Calculated properties

compound	space group	case	functional	result	observed
SiC (silicon carbide)	P4₂/mnm	-	r2SCAN	atomic volume 10.7 Å³/atom	SiC (R3m): volume = 10.34 Å³/atom (diffraction)
BeSb₂(112) surface	P4₁2₁2	-	r2SCAN	surface energy 0.64 J/m2	-
Fe8Co3Pt	I4/mmm	(102) surface	r2SCAN	WF 4.31 eV	-
Nd₂Co₃Al₉	Cmcm	-	r2SCAN	mass per unit volume 5.21 g/cm3; energy relative to competing phases 24 meV per atom; DOS at EF 0.45 per eV per atom	-
LuAu₃O₆	C2/m	temperature: 900, bands: hse06, carriers: electrons, doping: 19	phonons at Γ and the response to a field (r2SCAN)	zero-frequency dielectric constant ε(0) given to AMSET 14.2; effective POP energy 22 meV	-
Ti2MnNi3Sb3	Imm2	-	phonons alone in PBEsol, with the spins held in order, at 300 K	electron-phonon resistivity ρe-ph at T = 300 K 56.35 μΩ·cm; phonon-limited electron MFP at 300 K 4.8 nm	-
MoPo2	P63/mmc	temperature: 600, bands: hse06, carriers: electrons, doping: 19	AMSET without the carriers' screening of phonons (r2SCAN's bands fitted to HSE06's, with spin-orbit coupling)	AMSET electron drift mobility at T = 600 K 135 cm2/V·s; second-best-axis μn at 600 K computed with AMSET 140 cm2/V·s; relative contribution of polar optical phonons to electron scattering in the pure crystal at 600 K 84 %; polar optical phonon scattering rate of electrons in the pure crystal at 600 K 14.4 per ps; μn from AMSET at 600 K and 10¹⁹ electrons/cm³ 85 cm2/V·s; AMSET n-type conductivity at 600 K for n = 10¹⁹ cm⁻³ 136 S/cm	-
CoGaAl	Pnma	-	r2SCAN	atomic volume 14.7 Å³/atom	-
LaIrSb₃(110) surface	Pbcm	-	r2SCAN	surface energy 0.86 J/m2	-
HfTa₈MoGa₂(130) surface	Cccm	-	r2SCAN	surface energy 2.51 J/m2	-
ZnGaGeN₃	P2₁	-	r2SCAN	κ_lat along the a axis at 300 K from the phonon Boltzmann equation in r2SCAN 69.43 W m⁻¹ K⁻¹; component of the lattice thermal conductivity tensor along b at 300 K (DFT-r2SCAN, BTE) 79.14 W m⁻¹ K⁻¹; r2SCAN BTE lattice thermal conductivity along c at 300 K 64.22 W m⁻¹ K⁻¹; phonon mean free path at 50% cumulative lattice thermal conductivity at 300 K (BTE, r2SCAN) 579.1 nm; mean κ_lat at 300 K with no phonon–isotope scattering (r2SCAN phonon BTE) 76.38 W m⁻¹ K⁻¹; relative weight of four-phonon processes in the scattering of heat-conducting phonons at 300 K (r2SCAN Boltzmann transport) 3.3 %	-
LaZn2NbN4	I-42m	-	r2SCAN with independent particles and HSE06's gap	difference in optical absorption threshold between polarizations 0.05 eV; electronic contribution to the relative permittivity at the independent-particle level 7.09; maximum theoretical power conversion efficiency (PCE) of a solar absorber layer 500 nm thick 0.7 %; absorption coefficient at 589 nm 0.00 per μm	-